Computed values

Compound	Symmetry	Case	experiment	Functional	Remark	Average volume per atom [Å3/atom]
CHfMo<sub>2</sub>N<sub>2</sub>	P3m1, #156	at 2 GPa	-	PBEsol	-	12.2
LaS<sub>3</sub>Y	P3m1, #156	-	-	LDA	-	23.5
O<sub>3</sub>W	P1, #1	-0.75% biaxial strain in the (001) plane	unstrained O3W (P21/c): volume 13.24 Å³/atom (diffraction)	MACE-MPA-0 (machine-learned potential)	doubtful	16.5
AlBa<sub>2</sub>O<sub>6</sub>Os	Fm-3m, #225	-	-	r2SCAN	not the ground state	12.4
LaO<sub>6</sub>Sc<sub>2</sub>Ti	P-3m1, #164	-	-	PBEsol	-	13.1
HfGeN2	C2/m	-	-	r2SCAN	-	12.7
Hf<sub>2</sub>NbO<sub>8</sub>Ti	P-42m, #111	+0.8% uniaxial strain along [001]	-	PBE	-	10.9
GaNaO<sub>2</sub>	R-3m, #166	-	GaNaO2 (Pna21): volume 13.12 Å³/atom (diffraction)	PBEsol	-	10.3
CoGa<sub>8</sub>Y<sub>2</sub>	P4/mmm, #123	+2% uniaxial strain along [001]	-	MACE-MPA-0 (machine-learned potential)	-	18.5
CdH<sub>6</sub>Pt	R-3, #148	at 1.5 GPa	-	PET-OMAD-S (machine-learned potential)	-	8.7
ordered AlAs<sub>0.75</sub>Sb<sub>0.25</sub>	Cm, #8	+1% biaxial strain in the (010) plane	-	GFN1-xTB (tight binding)	-	22.8
AsSbSeTe<sub>2</sub>	R3m, #160	-	-	LDA	-	27.4